When monoclinic Ni5Rh2Cu2 in C2/m is calculated with r2SCAN, the rhodium electric field gradient (Vzz) is -1.85 ×10²¹ V/m², the ηQ(Rh) is 0.46, the copper electric field gradient (Vzz) is 0.86 ×10²¹ V/m², the ηQ(Cu) is 0.34, the magnitude of the Cu quadrupole coupling constant is 4.55 MHz and the frequency of the uppermost Cu NQR line is 2.32 MHz.
We ran r2SCAN+U+rVV10 shifted to the HSE06 gap on trigonal Cs2NaCrI6 in P-3m1 and found that its long-wavelength refractive index is 2.04, its ion-clamped dielectric constant is 4.15, its n(589 nm) is 2.31, its long-wavelength Δn is 0.062, its 589 nm birefringence is 0.192 and its direct absorption edge (α = 1 μm⁻¹) is 2.28 eV.
We ran r2SCAN+U on KLiCeBr5 in C2/c and found that its avg. Bader vol. (K) is 23.9 Å3, its avg. Bader vol. (Li) is 4.0 Å3, its avg. Bader vol. (Ce) is 21.1 Å3 and its avg. Bader vol. (Br) is 45.6 Å3.
When monoclinic Mg8RuAg2 in C2/m is calculated with r2SCAN, the hyperbolic window width is 0.00 eV and the absorptive part ε2 of the interband dielectric function averaged from 800 to 2500 nm is 50.
When orthorhombic Rb4U3O10 in Cmmm is calculated with HSE06, the largest unsigned sphere-projected magnetic moment among uranium sites is 0.90 Bohr magnetons.
When Sn-119 Mossbauer data on tetragonal La2Zn7Sn in P-4m2 is calculated with r2SCAN, the Sn Mössbauer shift δ (w.r.t. CaSnO3 or SnO2) is 1.82 mm/s, the Sn Mössbauer ΔEQ is 0.99 mm/s, the tin electric field gradient (Vzz) is -12.0 ×10²¹ V/m² and the ηQ(Sn) is 0.00.
We ran r2SCAN on orthorhombic VMoRhPt in Pmmm and found that its Bader partial charge averaged over V sites is 1.13 e, its Bader partial charge averaged over Mo sites is 0.65 e, its Bader partial charge averaged over Rh sites is -0.62 e and its Bader partial charge averaged over Pt sites is -1.16 e.
When Hf3Cu4Si6 in I4/mmm is calculated with r2SCAN, the C11 is 264 GPa, the C12 is 91.8 GPa, the C13 is 101 GPa, the C33 is 210 GPa, the C44 is 111 GPa and the C66 is 113 GPa.
We ran r2SCAN+rVV10 on monoclinic TaTe2 in C2/m and found that its E_form is -0.39 eV atom⁻¹.
When rhombohedral Li3MnNp3Se8 in R-3m is calculated with r2SCAN, the mean energy of the filled selenium 4p states measured from the Fermi level is -2.68 eV.
We ran r2SCAN on monoclinic Cs3NbH8 in Cm and found that its volume is 18.4 Å3/atom.
When orthorhombic VCr2Si6 in C222 is calculated with r2SCAN, the on-site magnetic moment m_V is 0.20 Bohr magnetons and the on-site magnetic moment m_Cr is 0.44 Bohr magnetons.
When Sc6GeSb2Te3 in C2/m is calculated with r2SCAN, the number of electrons in occupied 5p states per Te atom is 4.7 and the mean energy of the filled tellurium 5p states measured from the Fermi level is -4.09 eV.
We ran HSE06 on Ba5In4Te4S7 in Imm2 and found that its calculated band gap Eg is 2.05 eV. As measured, Ba5In4Te4S7 (Imm2) has a band gap of 2.13 eV (optical absorption edge).
When the 99Ru Mössbauer spectrum of Y2Ru3Si5 in Ibam is calculated with r2SCAN, the average Mössbauer isomer shift (IS) referenced to ruthenium metal is -0.27 mm/s.
When monoclinic CsScP2S7 in C2 is calculated with r2SCAN+rVV10, the E_form is -1.02 eV atom⁻¹.